DFT results

Formula  Symmetry  System  Method  Remark  Result  experimental value
rhombohedral Bi2Te3  R-3m  -  DFT-PBEsol  -  E_form 0.00 eV/atom  formation enthalpy -79 kJ/mol, or -0.164 eV/atom (trigonal)
triclinic ZnCu2Br2I2  P1  -  RS-DDH  -  calculated band gap 3.32 eV  -
orthorhombic AlIr6Zn5  Immm  -2% strain applied along the [100] axis  r2SCAN+D3(BJ)-ATM  -  DOS near E_F (about ±0.4 eV) 0.647 states/eV per atom; ΔE vs. the undeformed cell 4.910 meV/atom; axial stress under uniaxial loading (tensile positive) -5.785 GPa  -
cubic AlN  F-43m  under 3 GPa pressure  DFT (LDA)  -  mean atomic volume 10.0 Å^3/atom  AlN (P63mc) at ambient pressure: volume 10.43 Å³/atom (diffraction)
Co2NiCu  P21/m  -  DFT-HSE06  doubtful: it includes the strain energy of another functional's geometry  E_form 0.04 eV/atom  -
L12 TiIr3  Pm-3m  at 6 GPa  HISS  -  DOS near E_F (about ±0.2 eV) 0.402 states/eV per atom; mean Fermi velocity ⟨v_F⟩ 6.321 10⁵ m/s  -
cubic YSe  F-43m  -  BLYP  -  longitudinal sound velocity v_l (polycrystalline) 3.784 km s⁻¹; polycrystalline shear wave velocity 1.504 km s⁻¹; Θ_D (elastic) 156.3 K  -
C4H4AlI3N2  P-1  on the lattice of C4H4GaI3N2  r2SCAN+rVV10  doubtful  directionally averaged hole effective mass (harmonic mean) 2.052 m0  -